Simulation summary

We ran r²SCAN on rhombohedral LiNi2TeO6 (space group R3) and found that its volume is 10.0 Å³ per atom.
When HgReO4 (space group R-3m) is calculated with r²SCAN+rVV10, the volume is 18.6 Å³ per atom.
We ran GGA-PBE on tetragonal LaIrAl2As (space group I4mm) and found that its volume is 20.4 Å³ per atom.
When tetragonal CdZnSiTe4 (space group I-4) is calculated with HSEsol, the volume is 31.5 Å³ per atom.
We ran HSE on tetragonal Ba2LaTaO6 (space group I4/m) and found that its volume is 16.1 Å³ per atom.
We ran GGA-PBE on rhombohedral Li7AlSi2 (space group R-3m) and found that its volume is 14.6 Å³ per atom.
We ran GGA-PBE on tetragonal Si4B2O11 (space group I-4m2) and found that its volume is 25.0 Å³ per atom.
We ran GGA-PBE on tetragonal CrSeF (space group I4_1md) and found that its volume is 19.0 Å³ per atom.
When orthorhombic Sr2CoO3F (space group Cmmm) is calculated with r²SCAN, the volume is 13.4 Å³ per atom.
Experiment gives CaMnSi2O6 (C2/c) a volume of 11.48 Å³/atom (diffraction). When monoclinic CaMnSi2O6 (space group C2) is calculated with r²SCAN, the volume is 12.0 Å³ per atom.
We ran r²SCAN on orthorhombic AcCdInO4 (space group Pmc2_1) and found that its volume is 14.7 Å³ per atom.
We ran r²SCAN+U on triclinic Li10Fe9O19 (space group P-1) and found that its volume is 9.0 Å³ per atom.
We ran r²SCAN on orthorhombic Ba4TiSnO8 (space group Cmmm) and found that its volume is 15.8 Å³ per atom.
We ran r²SCAN on orthorhombic NaHg4F5 (space group Pmn2_1) and found that its volume is 17.2 Å³ per atom.
When Ag2TeI6 (space group P-31m) is calculated with r²SCAN, the volume is 36.2 Å³ per atom.
We ran r²SCAN on rhombohedral Li2Pd2Sn (space group R3m) and found that its volume is 15.4 Å³ per atom.
We ran r²SCAN+rVV10 on Be2CrCl6 (space group C2/m) and found that its volume is 22.3 Å³ per atom.
We ran GGA-PBE on K3VSe4 (space group Cmc21) (no spin) and found that its volume is 32.7 Å³ per atom.
When RbEuNb2O6 (space group Fm-3m) is calculated with r²SCAN, the volume is 13.1 Å³ per atom.
In experiments on Yb4Rh7As6 (Im-3m), the volume is 16.54 Å³/atom (diffraction). When cubic Yb4Rh7As6 (space group Im-3m) is calculated with r²SCAN, the volume is 17.0 Å³ per atom.
We ran r²SCAN on Pd2ClF3 (space group P-1) and found that its volume is 17.6 Å³ per atom.
We ran r²SCAN+rVV10 on rhombohedral Al3O4Cl (space group R-3) and found that its volume is 17.0 Å³ per atom.
When tetragonal IrBe3 (space group I4/mmm) is calculated with GGA-PBEsol, the volume is 9.5 Å³ per atom.
When orthorhombic Ra2SeBr2 (space group Pnma) is calculated with r²SCAN+rVV10, the volume is 38.1 Å³ per atom.